tantalum monocarbide (TaC) in P6₃/mmc, hexagonal, (112̄0) facet, 5.6 Å thin film | PBE | theoretical band gap: 0.00 eV
Hf4TiSnS12 in P-1 | r2SCAN+D3(BJ) | hole mass (harmonic mean over directions): 0.765 m_e | energy of mixing from Hf2SnS6 and Hf2TiS6 in the C2/m structure: 12.63 meV/atom
zinc-blende ZnS, (110) facet, 9.5 Å thin film | PBEsol | theoretical band gap: 2.39 eV; vs measured: bulk ZnS (zinc blende, F-43m): band gap 3.68 eV (direct, bulk)
rock-salt aluminum arsenide in Fm3̄m, cubic, neutral As antisite on the Al site (AsAl), cell size N_atoms = 54 | r2SCAN | mean outward shift of the defect site's first shell of neighbours: 0.033 Å | largest shift of a host atom: 0.033 Å
ordered Ge₀.₃Si₀.₇ in P1, triclinic, neutral Ge vacancy defect (VGe) (site 2 of 3), cell size N_atoms = 30 | rSCAN (remark: doubtful) | net spin moment of the cell: 0.167 μB | largest spin moment on one atom: 0.037 μB
ordered Cd₀.₅Zn₀.₅Se in P3m1, trigonal, (112̄0) facet, 8.1 Å thin film | PBE | theoretical band gap: 2.14 eV; vs measured: bulk Cd0.5Zn0.5Se (alloy, F-43m): band gap 2.1 eV (experimental value quoted from Adachi's 2009 compilation)
W in Im-3m | PBEsol | density of states within about 0.4 eV of the Fermi level: 0.464 states/eV per atom
TaNbN2 in Pmc21, (010) surface, 17.2 Å film | PBE | work function: 3.88 eV
TiNbRu₂ in Fm3̄m, cubic, (110) facet, 4.4 Å thin film | SevenNet-0 (machine-learned potential) | surface energy: 1.15 J/m²
Li3Cl2I in I4/mmm | PBEsol+D3(BJ) | bulk modulus: 32 GPa
MnFe3Pt2Ni2 in Pmmm, Pd substituting for Pt, 1 in 8 | PBEsol | lattice constant a: 3.556 Å | lattice constant b: 3.714 Å | lattice constant c: 7.480 Å | mean distance from the doped site to its 12 nearest neighbours: 2.596 Å | change in volume per atom: -0.100 %
zinc-blende CdTe in F-43m, (110) surface, 11.7 Å film | LAK | ionization energy: 5.51 eV; vs measured: ionisation energy 5.79 eV (single crystal, (110) face, 1x1 surface)
Pd₄Se in P4̄2₁c, tetragonal, (001) facet, 11.3 Å thin film | r2SCAN (remark: doubtful: it includes the strain energy of another functional's geometry) | surface energy: 1.25 J/m²
CdZnS2 in R3m, (11-20) surface, 4.0 Å film | PBE0@PBE | theoretical band gap: 4.15 eV
orthorhombic SRO | PBE | magnetic moment: 0.40 μB per atom; vs measured: saturation moment per atom 0.28 μB (orthorhombic perovskite)
LaYCu₂Sb₄ in P4mm, tetragonal, Zr atom occupying a La lattice site (ZrLa), 1-in-4 replacement | PBEsol | density of states within about 0.4 eV of the Fermi level: 0.269 states/eV per atom
ordered InTe₀.₅Se₀.₅ in Cm, monoclinic | r2SCAN+D3(BJ) | hole mass (harmonic mean over directions): 0.200 m_e
LiSr₄GaAs₄ in Cm, monoclinic | PBE | formation energy: -1.00 eV per atom
Nb3TiO8 in Cmmm, (010) surface, 6.9 Å film | PW91 (remark: doubtful: it includes the strain energy of another functional's geometry) | surface energy: 0.74 J/m²
ScV₄N₅ in P4/mmm, tetragonal | SevenNet-0 (machine-learned potential) (remark: without LO-TO splitting) | highest zone-center phonon: 633 cm⁻¹
CdMgSSe in R3m | PBE+D3 | theoretical widest gap near the Fermi level: 1.598 eV | theoretical gap between filled and empty levels: 1.598 eV
SnHfO₃ in R3̄, rhombohedral, isolated sheet, 1-layer slab | BLYP (remark: doubtful: the result may have an error that comes from the set-up or the analysis) | theoretical band gap: 3.05 eV
MgSn₂GeO₄ in Pm, monoclinic, isolated sheet, 2 layers thick | rVV10 | electron effective mass: 0.47 electron masses
InAlGaN3 in Cm | r2SCAN+D3(BJ) (remark: doubtful: it includes the strain energy of another functional's geometry) | energy of mixing from InAl2N3 and InGa2N3 in the Cm structure: -0.376 meV/atom
Zn3CdCl8 in R-3m | LDA | shear modulus (Hill average): 14.37 GPa | Young's modulus (Hill average): 37.27 GPa | elastic constant C11: 83.46 GPa | elastic constant C12: 29.52 GPa | elastic constant C13: 13.71 GPa
TaMoS₄ in P6̄m2, hexagonal, vanadium atom occupying a Mo lattice site, -1.2% biaxial strain in the (0001) plane, 1/4 doping | PET-OMat-S (machine-learned potential) (remark: doubtful: it includes the strain energy of another functional's geometry) | substitution energy: -0.04 eV
ordered GaP₀.₂₅As₀.₅Sb₀.₂₅ in P3m1, trigonal, Se atom occupying a P lattice site (SeP), 1-in-4 replacement | SevenNet-0+D3(BJ) (machine-learned potential) | substitution energy: -0.42 eV
ordered Ba₀.₅Ca₀.₅RuO₃ in Fm3̄m, cubic | PBE | bulk modulus: 158 GPa
Cd₃MgZn₂O₆ in P31m, trigonal, (101̄0) facet, 5.1 Å thin film | PBEsol | surface energy: 0.82 J/m²
ZB gallium(III) arsenide, (110) facet, 10.0 Å thin film | revPBE | electron affinity: 4.03 eV; vs measured: electron affinity 4.07 eV (single crystal, (110) face, photoelectric threshold minus gap)
MoSTe in P63mc, sheet, 1 layer | PBE+D3(BJ) | theoretical smallest direct gap: 1.519 eV
copper(II) oxide (CuO) in P4₂/mmc, tetragonal, neutral O vacancy defect (VO), 32-atom simulation cell, O-rich chemical potentials | PBEsol (remark: doubtful) | formation energy: 2.15 eV